First-principles data

copper selenophosphate (Pmn2_1) / r2SCAN+rVV10 (remark: doubtful: it includes the strain energy of another functional's geometry) / E_f -0.20 eV per atom
AgCo (P4/nmm) / DFT (r2SCAN) (remark: doubtful: it relaxed to a cell whose proportions differ from the given one's by over 8%) / E_f 0.22 eV per atom
Ga3Al5Rh6 (Pm) / SevenNet-l3i5 (machine-learned potential) / E_f -0.86 eV per atom
BaMnP (P4/nmm) / DFT (LDA) / E_f -0.75 eV per atom
HfFeIr2 (P4/mmm) / DFT (LDA) / E_f -0.59 eV per atom
ZrPt2In (Pm-3m) / hybrid DFT (HSE06) (remark: doubtful: it includes the strain energy of another functional's geometry) / E_f -0.96 eV per atom
PbV2O6 (P-31m) / DFT-PBEsol / E_f -2.14 eV per atom [observed: PbV2O6 (Pnma): formation enthalpy = -1842 kJ/mol (room-temperature solution calorimetry)]
Ag3SO4F (P-43m) / SevenNet-l3i5 (machine-learned potential) / E_f -0.90 eV per atom
SnH3BCl5NSi (P2_1/m) / HSE06+D3(BJ) (remark: doubtful: it includes the strain energy of another functional's geometry) / E_f -0.75 eV per atom
VBaAsO6 (P-31m) / DFT (r2SCAN) / E_f -2.38 eV per atom
Sn4S3SeTe4 (P3m1) / rev-vdW-DF2 / E_f -0.10 eV per atom
Hg5Pt3 (Cmmm) / DFT-PBEsol / E_f 0.06 eV per atom
Cr2GaNaO8 (C2/m) / DFT-PBEsol / E_f -1.88 eV per atom
indium monoselenide (I4/mmm) / DFT-PBEsol / E_f -0.46 eV per atom [observed: InSe (phase not stated): formation enthalpy = -0.611 eV/atom (298 K, combustion calorimetry)]
HfNbCPb (P-3m1) / PET-OMAD-S (machine-learned potential) / E_f -0.54 eV per atom
Sr3MoS6 (C2/m) / DFT-PBEsol / E_f -1.28 eV per atom
V2TaHfC4 (C2/m) / SCAN (remark: doubtful: it includes the strain energy of another functional's geometry) / E_f -0.67 eV per atom
NiCoMn2 (Cmmm) / DFT-PBEsol / E_f 0.02 eV per atom
CdPb4S4Te (I4/m) / SevenNet-l3i5 (machine-learned potential) / E_f -0.49 eV per atom
Hf2TaS5Te (P3m1) / DFT (r2SCAN) (remark: doubtful: it includes the strain energy of another functional's geometry) / E_f -1.41 eV per atom
Bi4La5As (Immm) / DFT (r2SCAN) / E_f -1.41 eV per atom
ScRhPtSn (I-4m2) / DFT (r2SCAN) / E_f -0.93 eV per atom
Zr4C3O (R-3m) / r2SCAN+D3(BJ)-ATM / E_f -1.56 eV per atom
Ni3Co4Ag (P3m1) / hybrid DFT (HSE06) (remark: doubtful: the cell isn't fully relaxed) / E_f -0.01 eV per atom